Calculated properties

ordered Mg0.4Zn0.6O [R-3m], at 6 GPa; DFT-PBE; hole effective mass (harmonic mean over directions) 1.201 m₀
sodium silver indium sulfide (NaAgIn2S4) [C2/m]; DFT-PBEsol; cell length a 14.55 Å; length of lattice vector b 3.766 Å; lattice constant c 6.457 Å; density ρ 5.043 g cm⁻³; mean NN distance 2.650 Å; conventional unit-cell parameter β 114.5 degrees
ordered Ge0.5Si0.5O2 [P-6m2]; DFT-r2SCAN (remark: doubtful); hole effective mass (harmonic mean over directions) 1.877 m₀
AlGa2BN4 [P3m1]; DFT (LDA); hole effective mass (harmonic mean over directions) 0.614 m₀
ordered Hf0.25Zr0.75S2 [P-4m2]; DFT-PBE; CBM effective mass 0.20 m₀
gallium arsenide (GaAs) [P6_3/mmc]; PET-MAD-S 1.6 (machine-learned potential); bulk modulus B_0 84 GPa; vs measured: GaAs (F-43m): bulk modulus = 75.5 GPa (300 K, adiabatic)
ZnPbSSe [P3m1], at 2 GPa; DFT-PBE; computed smallest direct gap 0.991 eV
h-BN [P6_3/mmc], -1% uniaxial strain along [1-100]; rev-vdW-DF2 (remark: without LO-TO splitting); ω_max(Γ) 1375 cm^-1; vs measured: unstrained BN (hexagonal, AA' stacking, P63/mmc): highest zone-centre phonon = 1366 cm⁻¹ (Raman spectroscopy)
V2Ta5C6Si [R3m], +1% biaxial strain in the (0001) plane; DFT-r2SCAN; density of states within about 0.4 eV of the Fermi energy 0.452 states/eV per atom; strain energy 3.677 meV/atom; average of the two in-plane principal stresses (tension taken as positive) 5.186 GPa
PbFCl-type YOCl; DFT-r2SCAN; volume per atom 17 Å3/atom; vs measured: volume = 16.75 Å³/atom (diffraction)
Na3V6N11 [P4bm], at 2.5 GPa; DFT-PBEsol; volume per atom 13 Å3/atom
ordered W0.5Mo0.5N [P6_3/mmc]; DFT-r2SCAN; density ρ 12.62 g cm⁻³; mean NN distance 2.161 Å
A7 Sb, started as R-3m; DFT (LDA) (remark: doubtful: it includes the strain energy of another functional's geometry); relative total energy (Pm-3m phase taken as zero) -12.03 meV/atom
LaCrTeO6 [P-31c]; SCAN; largest atomic spin magnetic moment 2.800 μB
ordered Sn0.75Ge0.25O2 [C2/m], +3% biaxial strain in the (001) plane; DFT-PBEsol; hole effective mass (harmonic mean over directions) 2.706 m₀; strain energy 16.61 meV/atom; average of the two in-plane principal stresses (tension taken as positive) 7.848 GPa
CaMg2PBi [P3m1]; DFT-PBEsol; wavenumber of the lowest-lying optical phonon at the Brillouin zone centre (negative if imaginary) 102.6 cm^-1
B1 InP; PET-OMAD-S (machine-learned potential); θ_D from the mean sound velocity 307.1 K; vs measured: InP (zincblende, F-43m): Debye temperature = 321 K (300 K)
B4P2AsSb [Pmm2], +1% uniaxial strain along [001]; DFT-r2SCAN; first-shell P bond distance (max.) 2.025 Å; mean transverse strain ε_trans -0.182 %
Ti2Sn intermetallic [P6_3/mmc], at 10 GPa; DFT-PBEsol; volume per atom 16 Å3/atom; vs measured: Ti2Sn (P63/mmc) at ambient pressure: volume = 17.81 Å³/atom (diffraction)
BeCd3S2Se2 [P3m1]; MACE-MPA-0 (machine-learned potential); wavenumber of the lowest-lying optical phonon at the Brillouin zone centre (negative if imaginary) 32.08 cm^-1
TiVZn6 intermetallic [P4/mmm], +1.5% uniaxial strain along [110]; PET-MAD-S 1.6 (machine-learned potential); volume per atom 14 Å3/atom
hafnium tin oxide (HfSnO4) [Cmmm], +2.4% biaxial strain in the (001) plane; DFT-PBE; strain energy 13.70 meV/atom; average of the two in-plane principal stresses (tension taken as positive) 7.110 GPa
ordered Cd0.75Zn0.25Se [Pm]; Stillinger-Weber (force field); bulk modulus B_0 57 GPa
Fe3Co2Ni [Cmmm]; DFT-PBE; magnetic moment per atom 2.0 Bohr magnetons per atom